First-principles data

Within DFT-r2SCAN, NiRb3S3 (C2/m, monoclinic) is found to have a ΔE_f of -1.0 eV/atom.

In experiments on VO2 (Pnma), the density is 4 g/cm³ (paramontroseite, orthorhombic). Within r2SCAN+U, paramontroseite VO2 is found to have a mass per unit volume of 4.27 g/cm^3 and an E_hull (compound itself excluded from the hull) of 46 meV atom⁻¹.

Within r2SCAN+rVV10, MnTcCl6 (R3) (remark: the magnetic order is undecided) is found to have a magnetic moment per atom of 0.2 Bohr magnetons per atom.

Within r2SCAN0, TlB2F7 (Pa-3, cubic) is found to have a theoretical band gap of 8.6 eV.

Within r2SCAN+U, FeCsO2 (I-4, tetragonal) is found to have a theoretical band gap of 3.1 eV.

Within DFT-r2SCAN, CdCs2GeBr6 (P4mm, tetragonal) is found to have a ΔE_f of -1.4 eV/atom.

Within DD-r2SCANH, NaOCN (Cm) is found to have a bandgap difference (lowest direct − fundamental, DD-r2SCANH) of 0.20 eV.

RuTi6B2 (Cmmm, orthorhombic) was studied in DFT-r2SCAN, where its magnetic moment per atom equals 0.0 Bohr magnetons per atom.

LaI3 (P63/m) was studied in DFT-PBEsol, where its magnetic moment per atom equals 0.0 Bohr magnetons per atom.

BaEuSn2O6 (Cmmm) was studied in DFT-r2SCAN, where its mean atomic volume equals 14 A^3/atom.

YGaI (P-3m1) was studied in r2SCAN+D4, where its mean atomic volume equals 29 A^3/atom.

Ti7S12 (R-3, rhombohedral) was studied in a learned potential, which relaxed it where DFT didn't, where its MLFF-relaxed volume equals 18.25 A^3/atom, its MLIP formation energy of the MLIP-relaxed structure equals -1.431 eV/atom and its distance to the convex hull for the structure optimised solely with a machine-learnt potential equals 58 meV atom⁻¹.

Mn2Cu2GeTe4 (Fmm2, orthorhombic) was studied in DFT-r2SCAN, where its ΔE_f equals -0.2 eV/atom.

Within DFT-HSE06, CdBiTe2Br (C2/m, monoclinic) is found to have a theoretical band gap of 1.5 eV.

Mn2TaVO6 (Pc) was studied in DFT-r2SCAN, where its magnetic moment per atom equals 0.0 Bohr magnetons per atom.

δ′-SrSiO3 was studied in DFT-r2SCAN, where its magnetic moment per atom equals 0.0 Bohr magnetons per atom.

Within DFT-PBE, CsAsF6 (R-3m, rhombohedral) is found to have a theoretical band gap of 5.3 eV.

TlCsGe2Br6 (R3m, rhombohedral) was studied in HSEsol, where its ΔE_f equals -0.9 eV/atom.

Within DFT-r2SCAN, NiMnGe (P4/nmm, tetragonal) is found to have a ΔE_f of -0.3 eV/atom.

Within r2SCAN+rVV10, Sc4MgTl2S8 (P2/m, monoclinic) is found to have a magnetic moment per atom of 0.0 Bohr magnetons per atom.

CuSr4O5 (Cmcm, orthorhombic) was studied in DFT-r2SCAN, where its magnetic moment per atom equals 0.0 Bohr magnetons per atom.

Fe2K6O5 (Cm, monoclinic) was studied in DFT-r2SCAN, where its mass per unit volume equals 2.75 g/cm^3, its E_hull (compound itself excluded from the hull) equals 5 meV atom⁻¹ and its cohesion energy equals 3.66 eV/atom.

Ag2Na2O3 (Pmma, orthorhombic) was studied in DFT-r2SCAN, where its ΔE_f equals -0.8 eV/atom.

Within DFT-r2SCAN, InMnAgTe3 (Cm, monoclinic) is found to have a theoretical band gap of 0.9 eV.

Within HSE06 under pressure (with r2SCAN's cells and pressures), CsRb3S2 (P-4m2) is found to have a HSE06 hydrostatic gap deformation potential ∂E_g/∂ln V of -2.16 eV and a volume deformation potential a_V of the smallest direct HSE06 gap of -2.38 eV.

As measured, ZrO2 (P21/c) has a volume of 11.88 Å³/atom (diffraction). Within DFT-r2SCAN, ZrO2 (I4/mmm, tetragonal) is found to have a mean atomic volume of 22 A^3/atom.

In the lab, As2O3 (arsenolite, Fd-3m) shows a density of 3.86 g/cm³ (298 K). In the lab, As2O3 (phase not stated) shows a cohesive energy of 4.16 eV per atom (heats of formation). Within DFT-PBE, As2O3 (P2/c, monoclinic) is found to have a mass per unit volume of 4.49 g/cm^3, an E_hull (compound itself excluded from the hull) of 181 meV atom⁻¹ and a cohesion energy of 4.08 eV/atom.

Within r2SCANh, SnMg2SiP4 (I-42m, tetragonal) is found to have a theoretical band gap of 1.5 eV.

Within DFT-PBE, MgSiO3 (Pnma) is found to have a magnetic moment per atom of 0.0 Bohr magnetons per atom.

ReV6Sb (Pm-3, cubic) was studied in DFT-r2SCAN, where its bulk modulus equals 207 GPa.

Within DFT-HSE06, AlCd2CsTe4 (C2221, orthorhombic) is found to have a theoretical band gap of 1.7 eV.

Within DFT-PBE, PdNa2O3 (C2/m, monoclinic) is found to have a theoretical smallest direct gap of 1.21 eV.